Computed values

Within HSEsol, tetragonal CsTlAu2Br6 (space group I-4m2) is found to have an average volume per atom of 32.6 A^3/atom.

Within r²SCANh, PbFCl-type lanthanum oxychloride is found to have an average volume per atom of 19.6 A^3/atom. Experiment gives it a volume of 19.46 Å³/atom (diffraction).